Simulation summary

| crystal | symmetry | system | method | remark | cell volume per atom [Å^3/atom] | lab value |
|---|---|---|---|---|---|---|
| Sr2RhFeGe2 | P-4m2, no. 115 | - | SevenNet-0 (machine-learned potential) | - | 22.7 | - |
| SrCuFe2F8 | Cmmm | - | MACE-MPA-0 (machine-learned potential) | - | 14.7 | - |
| C8H28F6N2O4V2 | P-1, no. 2 | - | r²SCAN+D3(BJ) | - | 8.5 | - |
| Mg2Mn2S3Se | R-3m | - | PET-OMat-S (machine-learned potential) | not the ground state | 18.4 | - |
| Ba2Mg6Si2Ge | Amm2 | - | DFT-PBEsol | - | 25.3 | - |
| In3GaAs2Sb2 | Fmm2, no. 42 | -1.5% biaxial strain parallel to (001) | PET-MAD-S 1.6 (machine-learned potential) | - | 29.6 | - |
| In3GaPAs3 | Cm, no. 8 | +1% biaxial strain parallel to (001) | DFT-r2SCAN | - | 26.6 | - |
| PbO2 | Fm-3m | at 4.5 GPa | PET-OMAD-S (machine-learned potential) | - | 12.3 | PbO2 (P42/mnm) at ambient pressure: volume = 13.88 Å³/atom (diffraction) |